Ti₃Si₃C₅ (Cm) by PBE (remark: doubtful: it includes the strain energy of another functional's geometry) -> formation energy -0.05 eV/atom
CsCl-type TiRu by LDA -> formation energy -0.79 eV/atom [lab value: formation enthalpy = -154 kJ/mol (by calorimetry)]
Cs₂BaZrS₄ (P-3m1) by PBEsol (remark: doubtful: it includes the strain energy of another functional's geometry) -> formation energy -1.35 eV/atom
In₂AlSb₃ (P-3m1) by PET-MAD-S 1.6 (machine-learned potential) -> formation energy -0.02 eV/atom
HfZrO₄ (R-3m) by PBEsol -> formation energy -3.51 eV/atom
MgZnSe₂ (P3m1) by RPBE+D3 (remark: doubtful: it includes the strain energy of another functional's geometry) -> formation energy -0.95 eV/atom
ZrTaC₂ (R-3m) by PBE -> formation energy -0.84 eV/atom
Cd2PbGeAs4 (I-4) by WC -> formation energy 0.02 eV/atom
CdZn₃O₄ (Amm2) by PBEsol -> formation energy -1.32 eV/atom
Al₃Ti₂N₃O₄ (I-4m2) by LDA -> formation energy -1.71 eV/atom
Cu₂GaScO₄ (P-3m1) by SevenNet-0+D3(BJ) (machine-learned potential) -> formation energy -1.87 eV/atom
Sr2GaNbO6 (P4/mmm) by PBEsol -> formation energy -2.79 eV/atom
GaSbSeTe₂ (Imm2) by PET-MAD-S 1.6 (machine-learned potential) -> formation energy -0.07 eV/atom
CsNaH₂O₂ (Pm) by SevenNet-l3i5+D3(BJ) (machine-learned potential) -> formation energy -1.30 eV/atom
Ag₃In₂CoO₆ (C2/m) by LAK (remark: doubtful: it includes the strain energy of another functional's geometry) -> formation energy -1.29 eV/atom
ScNbGa2 (Pmm2) by r2SCAN (remark: doubtful: it includes the strain energy of another functional's geometry) -> formation energy -0.26 eV/atom
NiCuIn (P3m1) by SevenNet-l3i5 (machine-learned potential) -> formation energy -0.03 eV/atom
Ag2HgGeS4 (I-4) by PBE+D3(BJ) -> formation energy -0.30 eV/atom
SnSc₂Te₄ (I-4m2) by LDA (remark: doubtful: it includes the strain energy of another functional's geometry) -> formation energy -0.85 eV/atom
LuTi₅ (P6/mmm) by MACE-MPA-0 (machine-learned potential) (remark: doubtful: it relaxed to a cell whose proportions differ from the given one's by over 8%) -> formation energy 0.27 eV/atom
Al2O3 (R-3) by PBE -> formation energy -2.93 eV/atom [lab value: Al2O3 (corundum, R-3c): formation enthalpy = -1675.7 kJ/mol (single crystal, 298.15 K, combustion calorimetry)]
IrPtCu9Al (Imm2) by PW91 (remark: doubtful: it includes the strain energy of another functional's geometry) -> formation energy -0.04 eV/atom
Zr3Nb3C2N4 (P4mm) by PBE -> formation energy -1.25 eV/atom
Ta₃NbN₄ (C2/c) by PBE (remark: doubtful: it includes the strain energy of another functional's geometry) -> formation energy -1.07 eV/atom
La₂AgInSb₄ (P-4m2) by PBE -> formation energy -0.66 eV/atom
Sn3CdO4 (P4mm) by LDA (remark: doubtful: it includes the strain energy of another functional's geometry) -> formation energy -1.17 eV/atom
Cd₅S₂Se₂Te (I-4m2) by PET-OMat-S (machine-learned potential) -> formation energy -0.59 eV/atom
rock-salt ScS (Fm-3m) by LDA -> formation energy -2.17 eV/atom [lab value: formation enthalpy = -413 kJ/mol (NaCl type, 298 K)]
In2Ga3P5 (R3m) by PET-OMAD-S (machine-learned potential) -> formation energy -0.29 eV/atom
Mg2Cd2STe3 (Pmm2) by PBEsol -> formation energy -0.68 eV/atom
K₂Ag₂GeSe₄ (Fddd) by PBEsol (remark: doubtful: it includes the strain energy of another functional's geometry) -> formation energy -0.59 eV/atom
TaVO5 (I4mm) by PBE (remark: doubtful: it includes the strain energy of another functional's geometry) -> formation energy -2.40 eV/atom